DFT results

| Compound | Space group | System | observed | Theory | Remark | Result |
|---|---|---|---|---|---|---|
| tantalum diselenide | C2/m | - | TaSe2 (P63/mmc): volume = 21.58 Å³/atom (diffraction) | rVV10 | - | cell volume per atom 22.7 Å³ per atom |
| AuRuTi₂ | P4/mmm | (110) slab, 6.4 Å film | - | HSE12s+SOC | - | computed E_g 0.00 eV |
| PdHf₂Sb₃ | P4̄m2 | Au-for-Pd substitution, 1 in 4 | - | HSE | doubtful: it includes the strain energy of another functional's geometry | substitutional energy 0.56 eV |
| rock salt tin selenide | Fm3̄m | Nb-for-Sn substitution, 1 in 16 | - | HSE | doubtful: it includes the strain energy of another functional's geometry | substitutional energy 0.49 eV |
| cesium hexachlorostannate | P3̄m1 | - | - | GGA-PBEsol | - | average electron effective mass 0.68 m₀ |
| Ni₄MnGe | - | (100) surface slab, about 11 Å thick (on the ordered crystal's own axes), with Fe for the outermost Ni | - | GGA-PBEsol | - | computed E_g 0.00 eV |
| W₅Ta₆Ti | Immm | (001) slab, 13.6 Å film | - | GGA-PBEsol | - | work function Φ 4.86 eV |
| AuPdMg₃ | Cmcm | - | - | r2SCAN+rVV10 | doubtful: it includes the strain energy of another functional's geometry | formation enthalpy -0.55 eV atom⁻¹ |
| ordered Zr₃In₀.₂₅Al₀.₇₅ | P4/mmm | neutral interstitial Al, 32-atom cell | - | r²SCAN | - | electronic density of states near the Fermi level (within about 0.4 eV) 0.820 states/eV per atom |
| Rh₄SiP | R3̄m | Cl-for-P substitution, 1 in 4 | - | OFR2 | - | electronic density of states near the Fermi level (within about 0.4 eV) 0.514 states/eV per atom |
| lanthanum niobate | Cmc2₁ | (110) slab, 7.6 Å film | - | HSE | - | ionization potential (IP) 6.68 eV |
| Sn₂PbCs₂Te₄ | C2/m | - | - | HSE | - | computed min. direct gap 1.244 eV |